First-principles data

[PW91] Sr2TiNbO6 (space group P4/mmm), +0.5% uniaxial strain along [100]: density of states within about 0.2 eV of the Fermi energy = 0.201 states/eV per atom
[LDA] Mg2CdZn5O8 (space group Cm, no. 8), -1% biaxial strain parallel to (001): hole effective mass (harmonic mean over directions) = 0.770 m_e, E_strained − E_unstrained = 1.093 meV atom⁻¹, mean in-plane stress (negative in compression) = -1.473 GPa
[MACE-MPA-0 (machine-learned potential)] Ca2VN3 (space group C2/c, no. 15): average volume per atom = 14.2 Å^3/atom; vs experiment: volume 14.09 Å³/atom (293 K, diffraction)
[PBE] WNb2C3 (space group P-3m1, no. 164), at 7.5 GPa: dilatation ΔV/V = -2.204 %